formula	symmetry	system	experimental value	method	remark	result
Li2AgGa2	R-3m	-	-	isotropic Eliashberg theory in r²SCAN	-	superconducting T_c within the isotropic approximation to Eliashberg theory 0.5 K
Zn2SiSe4	I-4	-	-	r2SCAN	-	clamped-ion permittivity ε_∞ computed with the r2SCAN functional 6.47
Li4CrCl6F	R3m	-	-	r²SCAN+U	-	net magnetic moment μ 0.00 μB per atom
ordered Sc0.5Ga0.5N	Pmc21	-	-	r2SCAN	-	calculated energy gap 2.89 eV
K2Sb3S6	C2/m	-	-	r²SCAN+rVV10, from the Fermi surface	-	average plasma frequency 1.78 eV
Nb3Si	I-4	(110) slab	-	r2SCAN	-	work function 3.71 eV
TaVO4	I41md	temperature: 300	-	HSE06	without scattering by spins	κ_L along the highest-κ_L direction (BTE, HSE06, 300 K) 12.73 W/(m·K); mean phonon thermal conductivity κ_ph at 300 K for isotopically pure material (Boltzmann transport, HSE06) 12.57 W/(m·K); κ_ph(300 K) along a from HSE06 Boltzmann transport calculations 12.73 W/(m·K); lattice thermal conductivity along the b axis at 300 K from the Boltzmann transport equation with HSE06 12.73 W/(m·K); HSE06 κ_ph(300 K) along the crystallographic c axis from the Peierls–Boltzmann equation 12.23 W/(m·K)
Sr2InGe	P21/m	-	-	r²SCAN+rVV10	-	net magnetic moment μ 0.00 μB per atom
MgNiGe2O6	C2/c	-	-	HSE06, on the structure from r²SCAN+U	-	high-frequency dielectric constant ε_∞ 3.40
NiWO4	P2/c	-	-	r²SCAN+U	-	Λ_50 (r2SCAN+U phonon BTE, 300 K) 37.9 nm; four-phonon contribution to the total scattering rate of heat-carrying phonons at 300 K (BTE, r2SCAN+U) 3.5 %; Δκ_lat/κ_lat on full isotopic enrichment of every element (r2SCAN+U, 300 K) 0.9 %
LaGa2	P6/mmm	-	-	r2SCAN	-	net magnetic moment μ 0.00 μB per atom
Ag2InGaO4	P-3m1	-	-	HSE06	-	κ_L along the highest-κ_L direction (BTE, HSE06, 300 K) 16.74 W/(m·K)
Bi24B2O39	P1	-	-	r²SCANh	-	high-frequency dielectric constant ε_∞ 5.18; frequency of the lowest-lying optic mode at the zone centre 25 cm⁻¹; highest phonon frequency at Γ with the non-analytical term correction 929 cm⁻¹
Ca5Al2Sb6	Pbam	-	thermal conductivity 1.5 W/(m K) (polycrystal, 305 K, less the electrons' part)	r²SCAN+rVV10	-	r2SCAN-BTE κ_l ∥ a at 300 K 1.53 W/(m·K); κ_L along b at 300 K (r2SCAN, phonon BTE) 1.48 W/(m·K); c-axis phonon thermal conductivity κ_ph at T = 300 K (Boltzmann transport equation, r²SCAN meta-GGA) 2.80 W/(m·K); κ-weighted median phonon MFP (r2SCAN, BTE, 300 K) 23.9 nm; directionally averaged lattice thermal conductivity κ_l at 300 K for a monoisotopic composition (Peierls–Boltzmann equation, r2SCAN) 1.96 W/(m·K); four-phonon contribution to the total scattering rate of heat-carrying phonons at 300 K (BTE, r2SCAN) 7.2 %
Li2Ba6Zn	Fmmm	-	-	LDA	-	V/N 40.4 Å3/atom
Hg2BeTe3	Cmc21	-	-	perturbation theory (r²SCAN)	-	ε_inf specified in the AMSET settings 10.4
Sc7BCl12	R3	-	-	Meep, on r²SCAN with the gap of HSE06	-	polarization extinction ratio (PER) of the wire grid at 248 nm 8.8 dB; wire-grid transmission for the passed polarisation at 248 nm 66 %
Y2Ir3Si	R-3m	-	-	r2SCAN	-	Fermi-surface variation of the superconducting energy gap Δ calculated with r2SCAN 44 %; intrinsic coherence length ξ_0 from r²SCAN 158 nm; defect-free London length λ_L with the r2SCAN functional 56 nm; r2SCAN-calculated λ × mean-squared phonon energy 183 meV²; logarithmic average phonon frequency ω_log in r2SCAN 13.7 meV
B19 Mg0.5Cd0.5	-	-	-	r²SCAN+rVV10	-	calculated density 5.52 g cm⁻³; formation energy with respect to competing phases -20 meV/atom; atomisation energy per atom 1.67 eV atom⁻¹; DOS at the Fermi level 0.26 per eV per atom
Y2HgO4	C2/m	-	-	r2SCAN	-	κ_L along the highest-κ direction at 300 K (r2SCAN, BTE) 5.40 W/(m·K)
Sr2IrO3	Immm	-	-	r2SCAN	-	calculated density 7.59 g cm⁻³; formation energy with respect to competing phases 97 meV/atom; atomisation energy per atom 5.40 eV atom⁻¹; DOS at the Fermi level 0.25 per eV per atom
CaHf3N4	P63/mmc	-	-	r2SCAN	-	formation energy from the elements -1.85 eV atom⁻¹
RbSb2Se4	P-1	-	-	r2SCAN	-	K_0 14 GPa
Sc2ZrN3	Immm	-	-	linear response in PBEsol	-	total EPC strength 0.33